formula  space group  method  remark  magnetization M [μ_B/atom]  measured
tetragonal FePd (iron palladium)  P4/nmm, tetragonal  r²SCAN  -  1.7  Fe0.5Pd0.5 (alloy, Fm-3m): saturation moment per atom = 1.604 μB
orthorhombic Sc3Si5 (scandium silicide)  Fdd2, orthorhombic  r²SCAN  -  0.0  -
monoclinic Ni4PSi3  Pm, monoclinic  r²SCAN  -  0.0  -
hexagonal Hf7Ti2O9 (hafnium titanium oxide)  P-62m, hexagonal  r2SCAN+U  the magnetic order is undecided  0.0  -
monazite-type lanthanum orthovanadate  -  r²SCAN  -  0.0  -
tetragonal YCuC (yttrium copper carbide)  P42/mmc, tetragonal  MS2  -  0.0  -
CrB-type calcium monosilicide  -  GGA-PBEsol  -  0.0  -
hexagonal Hf5Si3 (hafnium silicide)  P63/mcm, hexagonal  r²SCAN  -  0.0  -
monoclinic Cs-Bi compound CsBi  P21/c, monoclinic  r2SCAN+rVV10  -  0.0  -
CdAs2  Pna21  r²SCAN  -  0.0  -
MnSnGeO6  P-31c  r2SCAN+U  -  0.0  -
hexagonal TiOs3B8 (titanium osmium boride)  P63/mmc, hexagonal  r²SCAN  -  0.0  -